DFT results

With DFT (PBE), we obtain for Fe5Rh7Sn4 (#23) a largest atomic moment of 3.06 μB, a magnetisation of 0.80 T, a size of the spin polarisation at Fermi level of 33 % and a lead of parallel spins over the best other order of 47 meV per magnetic atom.

With the RPA on formation and cohesion (on PBEsol's orbitals), we obtain for YNi4Si (#65) a formation energy by the RPA of -0.56 eV per atom.

Calculations on FeNbO4 (#13) with r2SCAN+U yield a density of 4.75 g/cm³ and an energy above competing phases of 24 meV/atom.

Calculations on ThOF2 (I41/amd) (element: Th) with PBEsol, harmonic yield a lowest optical phonon at Γ (negative if imaginary) by PBEsol of 23 cm⁻¹, a highest phonon at Γ without the LO shift by PBEsol of 585 cm⁻¹, a lowest phonon among the waves that double the cell (negative if imaginary) by PBEsol of -33 cm⁻¹, a most imaginary phonon (negative, or 0 if there is none) by PBEsol of -33 cm⁻¹ and a top of the phonon spectrum by PBEsol of 585 cm⁻¹.

With r2SCAN meta-GGA, we obtain for Na5Ni6As6 (#35) an energy of formation of -0.39 eV per atom.

As measured, LiSbO3 (Pnna) has a volume of 10.78 Å³/atom (diffraction). Calculations on LiSbO3 (#12) with DFT (PBE) yield a volume of 12.1 Å³ per atom.

Experimentally, AlAs (F-43m) has a smallest direct gap of 2.9 eV (300 K) and a density of 3.76 g/cm³ (zincblende). Calculations on AlAs with HSEsol yield a calculated least direct gap of 2.90 eV, a density of 3.75 g/cm³ and an energy above competing phases of -606 meV/atom.

With r2SCAN+rVV10, we obtain for GaTeCl (#58) a calculated least direct gap of 2.70 eV.

Calculations on Ac2O2(CN2) (#64) with DFT (PBE) yield an energy of formation of -2.05 eV per atom.

Calculations on FeGe10 (#164) with r2SCAN meta-GGA yield a density of 5.41 g/cm³, a cohesive energy of 3.80 eV/atom and a states at Fermi level of 0.183 per eV per atom.

Experiment gives CoP2O6 (C2/c) a volume of 11.84 Å³/atom (diffraction). With DFT (PBE), we obtain for CoP2O6 (#98) a volume of 28.4 Å³ per atom.

With r2SCAN meta-GGA, we obtain for Li3Fe6Ge4 (#191) a volume of 14.6 Å³ per atom.